First-principles data

Ti3Ni4Ge4 [Immm] was studied in SCAN+rVV10 (remark: doubtful: the average over energy may be far from the value at the Fermi level itself, and can even change the other way), where its density of states within about 0.4 eV of the Fermi level equals 0.549 states/eV per atom.
Within PET-OMAD-S (machine-learned potential), HfZr2Zn3 [I4/mmm] (I4/mmm order with 56% unlike pairs) is found to have an energy relative to the P4/mmm order of -0.048 meV/atom.
ZnS [P63mc] was studied in Stillinger-Weber (force field), where its volume equals 19.8 Å³ per atom. In experiments on ZnS (P63mc), the volume is 19.78 Å³/atom (16-layer polytype, diffraction).
Hf3ZrS5Te3 [P3m1] (+0.8% equibiaxial strain in (0001)) was studied in r²SCAN+rVV10, where its density of states within about 0.4 eV of the Fermi level equals 0.213 states/eV per atom.